Task: estimate the SOGGA11 result for C8H6IN (P-1).
Answer: mean electronic dielectric constant ε_∞ 2.774 and directionally averaged long-wavelength refractive index 1.665

Task: estimate the PBEsol result for Mn₂V₂O₇ (manganese(II) pyrovanadate) (C2/c, #15).
Answer: total magnetic moment per atom 0.9 μB/atom

Task: estimate the SevenNet-l3i5 (machine-learned potential) result for Ba2ScN4 (I4/mmm).
Answer: elastic constant C44 11.39 GPa, Poisson's ratio (Voigt–Reuss–Hill average) 0.333, aggregate compressional wave velocity V_P 4.430 km/s, v_t (polycrystal) 2.215 km/s and elastic Debye temperature θ_D 276.1 K

Task: estimate the rev-vdW-DF2 result for AgCuSe₆ (C2/m, #12).
Answer: formation energy from the elements 0.0 eV atom⁻¹

Task: estimate the r²SCAN result for ZnHg₄Se₂Te₃ (I4̄m2, #119) (ε_biax = +1% in the (001) plane).
Answer: cell length a 4.522 Å, unit-cell edge length c 31.24 Å, ρ_calc 7.324 g/cc, average nearest-neighbor distance 2.711 Å, smallest first-neighbour distance of selenium 2.710 Å and maximum distance from Se to its first-shell neighbors 2.711 Å

Q: What does PBEsol give for LiLu2FeO6 (R-3) (spins 120° spiral)?
A: The largest single-site spin moment (m_max) is 2.283 μ_B and the energy relative to the FM-initialized state is -17.19 meV per Fe atom.

Experiment gives Pb2YSbO6 (C2/c) a volume of 14.33 Å³/atom (300 K, diffraction).
Task: estimate the r²SCAN result for Pb₂YSbO₆ (Fm3̄m, #225).
Answer: cell volume per atom 14 Å³ per atom

Task: estimate the r²SCAN result for YAu₂Sn (Fm3̄m, #225) (remark: doubtful: it includes the strain energy of another functional's geometry).
Answer: formation energy from the elements -0.7 eV atom⁻¹

Q: What does LAK give for SrLa₂HfO₆ (R3̄, #148)?
A: The formation energy from the elements is -3.7 eV atom⁻¹.

Task: estimate the HSE06 result for Sc2In3Ga2N7 (I4mm) (at 6 GPa).
Answer: calculated E_g (direct) 1.644 eV

Q: What does PBEsol give for BeZn₅S₄Te₂ (R3, #146)?
A: The cell volume per atom is 21 Å³ per atom.

Q: What does PBEsol give for RuPt₄Zn (P4/mmm, #123)?
A: The formation energy from the elements is -0.2 eV atom⁻¹.

Task: estimate the LAK result for KBaAgHfS₄ (P4̄2c, #112).
Answer: CBM effective mass 1.10 m₀

Q: What does HSE06 give for LiCd₂GaSe₄ (I4̄2m, #121)?
A: The calculated E_g (direct) is 2.323 eV.

When Hg0.2Cd0.8S (phase not stated) is measured, the density is 5.492 g/cm³ (orthorhombic, calculated from X-ray cell).
Q: What does HSE06 give for ordered Hg₀.₂Cd₀.₈S (I4̄, #82)?
A: The ρ_calc is 5.247 g/cc, the average nearest-neighbor distance is 2.551 Å, the cell length a is 9.327 Å, the unit-cell edge length c is 5.897 Å and the average distance from the Cd site to its 4 nearest neighbors is 2.551 Å.

Task: estimate the PET-OMat-S (machine-learned potential) result for FeCo4Pt (P6/mmm).
Answer: softest optical mode frequency at q = 0 (negative if unstable) 111.0 1/cm